Calculated properties

At the vdW-DF-cx level, Chevrel-phase Mo6Se8Tl shows a mean atomic volume of 21.8 Å³ per atom. At the LDA level, NbO8Zr3 (I4/mmm) shows a calculated VBM–CBM gap of 0.00 eV. According to PBEsol, ClIn (Cmcm) (remark: without LO-TO splitting) has an ω_max(Γ) of 132 1/cm. According to MACE-MPA-0 (machine-learned potential), BaO6Ru2Sr (Fm-3m) has a longitudinal acoustic velocity (polycrystalline average) of 6.075 km s⁻¹, a transverse acoustic velocity vT in polycrystalline form of 3.023 km s⁻¹ and an elastic-constant Debye temperature TD of 429.3 K. At the PBEsol level, AuIn3Ni2 (Cccm) (at 2.5 GPa) shows a distance from Au to its farthest first-shell neighbor of 2.722 Å and a relative volume change of -2.071 %. At the HSE03 level, a free-standing 2D crystal of PtS3SeSn shows a calculated minimum direct band gap of 2.246 eV. According to PBE+U, CoCrMgO4 (Pnma) has a heat of formation of -2.14 eV per atom. According to PBEsol, fcc Tl has a cell length a of 4.821 Å, a mass density of 12.11 g/cc, an average nearest-neighbor distance of 3.409 Å, a shortest Tl–neighbor distance in the first coordination shell of 3.409 Å and a distance from Tl to its farthest first-shell neighbor of 3.409 Å. In the lab, Tl (hcp, P63/mmc) shows a density of 11.87 g/cm³. At the PBEsol level, CaO2Zn (Cmmm) shows a heat of formation of -2.15 eV per atom. At the PBEsol level, CoCu3Ni2Sn2 (Pm) (-3% uniaxial strain along [100]) shows a mean atomic volume of 12.9 Å³ per atom. According to PBE, CdMn5S6 (C2/m) (remark: not the ground state) has a mean bond length between the S site and its 6 nearest neighbours of 2.602 Å. According to MACE-MPA-0+D3(BJ) (machine-learned potential), PtS5Se3Sn3 (Pm) has a heat of formation of -0.46 eV per atom. At the r2SCAN level, O8Rb3ScV2 (P-3m1) shows a magnetic moment of 0.00 μB/atom. At the LDA level, a free-standing 2D crystal of PbSe (+2% biaxial strain in its plane) (remark: without LO-TO splitting) shows an ω_max(Γ) of 183 1/cm. According to PBE, Hf3N2Zr (Amm2) (-3% biaxial strain in the (001) plane, other dimensions held) has a near-Fermi-level density of states (DOS, window half-width ≈ 0.2 eV) of 0.430 states/eV per atom and a ⟨σ∥⟩ (tension positive) of -16.60 GPa. At the LDA level, a free-standing 2D crystal of GeSb2Se4 (+2% uniaxial strain in its plane, at right angles to a shortest lattice vector) shows an elastic strain energy of 2.193 meV per atom and a 2D uniaxial stress σ (positive in tension) of 1.675 N/m. At the HSEsol level, a free-standing 2D crystal of SeTeV shows a calculated VBM–CBM gap of 0.43 eV. According to RPBE, B2Co3Pd (Fmm2) (+1.5% uniaxial strain along [001]) has a magnetic moment of 0.54 μB/atom. At the PBE level, GaO3Sc (C2/m) (-2.4% biaxial strain in the (010) plane) shows an elastic strain energy of 12.70 meV per atom and a ⟨σ∥⟩ (tension positive) of -6.743 GPa. At the MACE-MPA-0 (machine-learned potential) level, cubic SrTiO3 (Pm-3m) shows a mean atomic volume of 12.3 Å³ per atom. As measured, it has a volume of 11.91 Å³/atom (diffraction). According to LDA, Ga3Mg2O8Sc (Cm) (+0.75% biaxial strain in the (001) plane) (remark: doubtful) has a harmonic average of the effective mass of holes over crystal directions of 1.091 m₀. According to PBE+D3(BJ), S8SnZr3 (Imm2) (on the lattice of Mo3SnS8) has a calculated VBM–CBM gap of 0.00 eV. At the optB86b-vdW level, ScPb2PS6 (Fm-3m) shows a mean atomic volume of 21.0 Å³ per atom. At the r2SCAN level, GeCSi2O8 (C2) shows a heat of formation of -2.16 eV per atom. According to LDA, CrMg2MoO8 (Amm2) (-0.75% uniaxial strain along [100]) has a calculated minimum direct band gap of 2.589 eV. At the PBE level, B4Fe7Ni (Amm2) (at 10 GPa) shows a distance from Fe to its farthest first-shell neighbor of 2.660 Å and a relative volume change of -3.932 %. At the PET-OMAD-S (machine-learned potential) level, a sheet of Hf4TiSe10 (+2% biaxial strain in its plane) shows an elastic strain energy of 6.487 meV per atom and an average in-plane stress (tensile positive) of 1.301 N/m. According to PBE, PdMn2 (P-3m1) (remark: not the ground state) has a lowest zone-center optical phonon frequency (negative if imaginary) of 81.55 1/cm. At the revPBE level, AlGa3O6 (R3) shows a calculated VBM–CBM gap of 3.31 eV. When Al0.5Ga1.5O3 (alloy, monoclinic beta, C2/m) is measured, the band gap is 5.15 eV (film, XPS energy loss onset). At the LDA level, RuSiZr (P-62m) (+3% biaxial strain in the (11-20) plane) shows a near-Fermi-level density of states (DOS, window half-width ≈ 0.2 eV) of 0.463 states/eV per atom. At the PET-OMAD-S (machine-learned potential) level, LaScPb (I4/mmm) shows a bulk modulus K of 50 GPa. According to PBEsol, BaSrZr2S6 (P-6m2) (at 1 GPa) has a calculated VBM–CBM gap of 0.00 eV.